DFT results

Calculations on tetragonal Cu5Zn4In [No. 123] (+1.6% strain along the [110] axis, no transverse cell relaxation) with hybrid DFT (HSE06) yield a theoretical bandgap energy of 0.0 eV.
Calculations on Nb2NiAl3 [P63/mmc] (-2.4% biaxial strain in the (10-10) plane) with AM05 yield a theoretical bandgap energy of 0.0 eV.
Calculations on tetragonal CrNi6Sb [No. 123] (+0.8% axial strain in the [110] direction) with DFT-PBEsol yield a theoretical bandgap energy of 0.0 eV.
Calculations on Sn4BiAs2 [P1] with hybrid DFT (HSE06) yield a theoretical bandgap energy of 0.0 eV.
Measurements on PbTe (Fm-3m) find a band gap of 0.31 eV (direct). With DFT (LDA), we obtain for hexagonal PbTe [No. 194] (starting from the NiAs-type structure) a theoretical bandgap energy of 0.0 eV.
With BEEF-vdW, we obtain for Cr8Al [I4/mmm] (-0.5% uniaxial strain along [001]) a theoretical bandgap energy of 0.0 eV.
With HSE06+D3, we obtain for monoclinic C6H6N2O4Se [No. 9] a theoretical bandgap energy of 3.9 eV.
Calculations on triclinic C8H7BrO2Ru [No. 2] (at 4 gigapascals) with optB88-vdW yield a theoretical bandgap energy of 2.4 eV.
Experimentally, unstrained LuVO4 (I41/amd) has a band gap of 3.8 eV (single crystal). With hybrid DFT (HSE06), we obtain for scheelite-type LuVO4 [I41/a] (+0.8% uniaxial strain along [100]) a theoretical bandgap energy of 4.1 eV.
With hybrid DFT (HSE06), we obtain for monoclinic SnSTe [No. 11] a theoretical bandgap energy of 0.0 eV.
Calculations on TaCu2Al [P4/mmm] with DFT-PBEsol yield a theoretical bandgap energy of 0.0 eV.
Calculations on triclinic Sc4CSeS2 [No. 2] with DFT (LDA) yield a theoretical bandgap energy of 0.0 eV.
With DFT (LDA), we obtain for triclinic CuS2C2O6F6 [No. 2] a theoretical bandgap energy of 0.0 eV.
Calculations on orthorhombic TaTiRu2 [No. 51] (+1.5% equibiaxial strain in (010)) with DFT-PBEsol yield a theoretical bandgap energy of 0.0 eV.
Calculations on ZrTeBrI [R3m] with HISS yield a theoretical bandgap energy of 1.4 eV.
With HISS, we obtain for monoclinic C4H4N8 [No. 14] (at 2 gigapascals) a theoretical bandgap energy of 3.7 eV.
Calculations on hexagonal RbKNaAs [No. 186] (lattice fixed to that of RbKNaSb) with HSEsol yield a theoretical bandgap energy of 0.4 eV.
With vdW-DF3-opt2, we obtain for HgZn4S2Te3 [Cm] a theoretical bandgap energy of 0.4 eV.
Calculations on orthorhombic Mo3Pt5 [No. 25] (+3.6% strain along the [100] axis, no transverse cell relaxation) with hybrid DFT (HSE06) yield a theoretical bandgap energy of 0.0 eV.
Calculations on hexagonal RePt3 [No. 194] with hybrid DFT (HSE06) yield a theoretical bandgap energy of 0.0 eV.
With DD-PBE0, we obtain for double perovskite MgLa2GeO6 (-3% equibiaxial strain in (0001)) a theoretical bandgap energy of 6.2 eV.
With optB88-vdW, we obtain for SbCl5 [P21/c] a theoretical bandgap energy of 1.6 eV.
With OFR2, we obtain for tetragonal CaAu2Si2 [No. 139] a theoretical bandgap energy of 0.0 eV.
With mBEEF, we obtain for orthorhombic Ba2GaSe [No. 63] (+4.5% [100]/[001] shear strain) a theoretical bandgap energy of 0.0 eV.
With TASK, we obtain for monoclinic SrTaBr7 [No. 11] (remark: doubtful: the cells may differ in a second way, such as a distortion that only some of them made, so their differences needn't come from the stated change) a theoretical bandgap energy of 1.8 eV.
Calculations on tetragonal RhCuSn3 [No. 107] (lattice fixed to that of RhCuAl3) with DFT-PBEsol yield a theoretical bandgap energy of 0.0 eV.
With DFT (r2SCAN), we obtain for trigonal HgZn5S5Se [No. 156] (-1.6% axial strain in the [0001] direction) a theoretical bandgap energy of 1.5 eV.
Calculations on tetragonal Ag2AlGaS4 [No. 121] with WC yield a theoretical bandgap energy of 1.0 eV.
Calculations on tetragonal SrMnP [No. 129] (at 3 gigapascals) with DFT-PBEsol yield a theoretical bandgap energy of 0.0 eV.
Measurements on C30H12O4 (P-1) find an optical gap of 2.2 eV (film, UV-vis absorption onset). With non-SCC DFTB+LJ (tight binding), we obtain for triclinic C30H12O4 [No. 2] (at 8 gigapascals) a theoretical bandgap energy of 1.8 eV.
Calculations on orthorhombic Mg2AgF5 [No. 63] with r²SCAN+D3(BJ) yield a theoretical bandgap energy of 2.8 eV.
With LC-ωPBE, we obtain for SrCd2F6 [C2/m] a theoretical bandgap energy of 11.4 eV.